First-principles data

B2 AgMg; r2SCAN meta-GGA; N(E) within ~0.4 eV of EF: 0.273 states/eV per atom
FeCo3 intermetallic (space group P-6m2), substitutional Pt impurity at the Fe site (PtFe), substitution level 1/9; DFT (PBEsol); N(E) within ~0.4 eV of EF: 1.160 states/eV per atom; spin polarization near the Fermi level: -31.21 %; net spin magnetisation per cell: 60.72 Bohr magnetons; largest atomic spin magnetic moment: 2.195 Bohr magnetons
indium aluminum oxide InAlO3 (space group C2/m); HSE06 hybrid DFT; theoretical direct band gap: 4.171 eV
dolomite-type CdMgC2O6; DFT (PBE); theoretical largest eigenvalue gap in the neighborhood of the Fermi level: 3.520 eV; theoretical E_gap (HOMO-LUMO): 3.520 eV
Mn2Nb4TiHfP4 (space group Pm); r²SCAN+rVV10; theoretical bandgap energy: 0.0 eV
InGaSbBi (space group R3m); PET-MAD-S 1.6 (machine-learned potential); bulk modulus B: 39 GPa
rh-indium oxide, (0001) surface, 4.9 Å thick layer; DFT (PBE); surface formation energy: 1.1 J m-2
Th2SiGeO8 (space group I-4m2), neutral interstitial O (O_i), 48-atom supercell; r2SCAN meta-GGA; theoretical largest eigenvalue gap in the neighborhood of the Fermi level: 4.970 eV; theoretical E_gap (HOMO-LUMO): 4.970 eV
Zr2OsCu (space group P4/mmm), (110) surface, 6.9 Å film; DFT (PBE); surface formation energy: 1.6 J m-2
NbPt2 intermetallic (space group Immm), (1 1 0) surface, 9.1 Å thick layer; PET-OMAD-S (machine-learned potential); surface formation energy: 2.1 J m-2
Ni4Ti4SiGe3 (space group Pm); SevenNet-l3i5 (machine-learned potential); G_VRH: 57.56 GPa; Hill-averaged Young's modulus: 154.1 GPa; maximum zone-centre phonon frequency ω_max of the modelled cell: 364.6 cm⁻¹; alloy formation enthalpy from the Pnma parent compounds TiNiGe and TiNiSi: 3.688 meV atom⁻¹; VRH Poisson's ratio: 0.338; polycrystalline longitudinal sound velocity: 5.914 km/s
hafnium zirconium vanadium hydride HfZrV4H8 (space group I-4); DFT (PBE); formation enthalpy: -0.3 eV per atom
AlScInYN4 (space group P2/m); PW91 (remark: doubtful: it includes the strain energy of another functional's geometry); alloy formation enthalpy from the P2/m parent compounds Y2ScAlN4 and In2ScAlN4: -33.20 meV atom⁻¹
scandium indium aluminum nitride ScInAlN3 (space group P3m1); r2SCAN meta-GGA; volume: 11 Å³ per atom
Sb2Te3 (antimony telluride) (space group R-3m), 2D slab, 3-layer-thick film; PBE+D3(BJ); electron affinity χ: 4.3 eV
In3As2Sb (space group P3m1), (11-20) surface, 8.8 Å thick layer; DFT (PBE); ionization potential (IP): 4.6 eV
InAsCrO6 (space group P312); PW91; volume: 11 Å³ per atom
orthorhombic germanium selenide, 2D slab, number of layers: 1; rSCAN; electron affinity χ: 3.4 eV; vs measured: GeSe (Pnma): electron affinity 4.27 eV (ionisation energy less the band gap)
ordered In0.5Ga0.5S (space group Pmn21), (1 0 0) surface, 5.7 Å thick layer; DFT (PBE); theoretical direct band gap: 0.768 eV
sodium aluminum silicide NaAlSi (space group P4/nmm), (1 0 0) surface, 4.1 Å thick layer; DFT (PBEsol); electron affinity χ: 2.8 eV
HfTaC2 (space group R-3m), (11-20) surface, 4.8 Å film; DFT (PBEsol); surface formation energy: 3.9 J m-2
GaNiS2Br2 (space group Pmm2), neutral Ni vacancy (VNi), 24-atom supercell, referenced to the pure elements; r2SCAN meta-GGA (remark: doubtful: it includes the strain energy of another functional's geometry); formation energy: 2.7 eV
ordered In0.5Al0.5N (space group P3m1); DFT (PBEsol); a: 3.312 angstrom; lattice constant c: 10.84 angstrom
Ga2AlP2Sb, (11-20) film, about 8 Å thick (on the ordered crystal's own axes), with As for the outermost Sb; HSE06@PBE; theoretical direct band gap: 1.910 eV
SnGeO4 (space group Cmmm), (010) surface, 6.6 Å film; DFT (PBE); ionization potential (IP): 7.9 eV
Hf5GaSn3 (space group P63/mcm), Sc substituting for Hf (8-fold site), 1 in 20; r²SCAN+SOC (remark: doubtful: it includes the strain energy of another functional's geometry); substitutional energy: -0.2 eV
Pb4S2SeTe (space group R3m), (11-20) surface, 8.8 Å thick layer; DFT (PBE); ionization potential (IP): 4.7 eV
Td-tantalum iridium telluride, 2D slab, number of layers: 1; PBE+D3(BJ) (remark: doubtful); vacuum work function: 4.4 eV
Pd2Ga intermetallic (space group Pnma), (0 0 1) surface, 15.6 Å thick layer; r²SCAN+rVV10 (remark: doubtful: it includes the strain energy of another functional's geometry); surface formation energy: 1.9 J m-2
SnSi2GeO8 (space group C2); HSE06@PBE; theoretical bandgap energy: 5.3 eV
θ-TaN (space group P-6m2), (11-20) surface, 5.9 Å film; PET-OMAD-S (machine-learned potential); surface formation energy: 3.0 J m-2
scandium indium gallium nitride ScIn2GaN4 (space group R-3m), (11-20) surface, 6.4 Å thick layer; r2SCAN meta-GGA (remark: doubtful: it includes the strain energy of another functional's geometry); surface formation energy: 1.9 J m-2